First-principles data

compound	space group	system	experiment	functional	remark	result
TiO₂	#137	in the ZrO₂ lattice	unstrained TiO2 (rutile, P42/mnm): highest zone-centre phonon 826 cm⁻¹ (Raman)	PBEsol	without LO-TO splitting	top optical phonon 562 cm⁻¹
HfO₂	#136	in the TiO₂ lattice	unstrained HfO2 (monoclinic, P21/c): highest zone-centre phonon 774 cm⁻¹ (highest Raman-active mode, Raman spectroscopy)	PET-OMat-S (machine-learned potential)	without LO-TO splitting	top optical phonon 989 cm⁻¹
Si5C4Ge	Cm	+1% uniaxial strain along [100]	-	revTPSS	-	density of states within about 0.2 eV of the Fermi level 0.108 states/eV per atom
Be	P63/mmc	-	-	r2SCAN+D3(BJ)	-	density of states within about 0.2 eV of the Fermi level 0.064 states/eV per atom
InAlNSb	#160	[11̄00] axis strained uniaxially by -2.25%	-	PET-MAD-S 1.6 (machine-learned potential)	-	energy relative to the unstrained cell 2.258 meV/atom; uniaxial stress, positive in tension -1.523 GPa
MoS₂	-	atomically thin sheet	-	RPBE	-	hole mass (harmonic mean over directions) 2.634 m_e
half-Heusler YNiBi	-	under biaxial strain of +1.5% in the (001) plane	-	PBEsol	-	lowest optical phonon at the zone centre (negative if imaginary) 142.2 cm⁻¹
RuNbO4	Cmmm	at 5 GPa	-	PBE	doubtful	largest spin moment on one atom 0.452 μB
Cs2TiCl6	Fm-3m	at 1.5 GPa	Cs2TiCl6 (Fm-3m) at ambient pressure: density 3.28 g/cm³ (298 K); Cs2TiCl6 (K2PtCl6 type (J1_1), Fm-3m) at ambient pressure: a = 10.24 Å	PBEsol	-	lattice constant a 9.871 Å; density 3.635 g/cm³; mean distance to the nearest neighbour 2.591 Å; shortest distance from Cl to its first shell of neighbours 2.333 Å; longest distance from Cl to its first shell of neighbours 2.333 Å; change in volume -8.765 %
NaLiCu₂O₄	#2	-	-	PBE	-	longest distance from Li to its first shell of neighbours 2.413 Å
hcp Hf	#194	-	-	r2SCAN	-	lowest optical phonon at the zone centre (negative if imaginary) 88.67 cm⁻¹
VS₂	-	atomically thin sheet	-	LDA	-	work function 5.69 eV